Calculated properties

Pd5Ag2Cu in I4/mmm; PBEsol (remark: without LO-TO splitting); highest zone-center phonon: 240 cm-1
dicyanogen in Pbca, no. 61, under 1 GPa; rVV10 (remark: without LO-TO splitting); highest zone-center phonon: 2319 cm-1 [expt.: C2N2 (Pbca) at ambient pressure: highest zone-centre phonon = 2340 cm⁻¹ (20 K, Raman spectroscopy)]
BaMnGa2Ge in P4/mmm; r²SCAN (remark: without LO-TO splitting); highest zone-center phonon: 327 cm-1
NbGaBa2O6 in Fm-3m, no. 225, +1.5% (111) biaxial strain; PBEsol (remark: without LO-TO splitting); highest zone-center phonon: 743 cm-1
NbHfZr2Se8 in C2/m, no. 12, +2% (100) biaxial strain; r2SCAN+rVV10 (remark: without LO-TO splitting); highest zone-center phonon: 257 cm-1
Zn3AgIr2 in Cmmm, no. 65; PBEsol (remark: without LO-TO splitting); highest zone-center phonon: 231 cm-1
discandium carbide in P-3m1, no. 164, -1% (0001) biaxial strain; PBEsol (remark: without LO-TO splitting); highest zone-center phonon: 491 cm-1
BeHg4Se2Te3 in Imm2, no. 44; PBEsol (remark: without LO-TO splitting); highest zone-center phonon: 412 cm-1
NiRuNb2 in P4/mmm, no. 123; LDA (remark: without LO-TO splitting); highest zone-center phonon: 269 cm-1
ThOHBr in R-3m, on the lattice of ThOHCl; rVV10 (remark: without LO-TO splitting); highest zone-center phonon: 1283 cm-1
La2SSe2 in Immm, no. 71; PBEsol (remark: without LO-TO splitting); highest zone-center phonon: 223 cm-1
AgLaCaTe3 in P21/m, no. 11; PBEsol (remark: without LO-TO splitting); highest zone-center phonon: 192 cm-1